DFT results

| formula | symmetry | theory | result | measured |
|---|---|---|---|---|
| O4 Sc2 Zn1 | R3m, no. 160 | rigid-ion Morse (force field) | bulk modulus 167 GPa | - |
| half-Heusler LiInSn | F-43m | PET-MAD-S 1.6 (machine-learned potential) | volume 25 Å³/atom | volume 24.80 Å³/atom (diffraction) |
| Sn4S5Se3 | P3m1 | PET-MAD-S 1.6+D3(BJ) (machine-learned potential) | volume 24 Å³/atom | - |
| Cd2 Mg1 O4 Zn1 | P3m1, no. 156 | DFT-PBEsol | lattice constant a 3.396 Å; lattice constant c 11.21 Å; density 5.612 g/cm³; mean distance to the nearest neighbour 2.042 Å | - |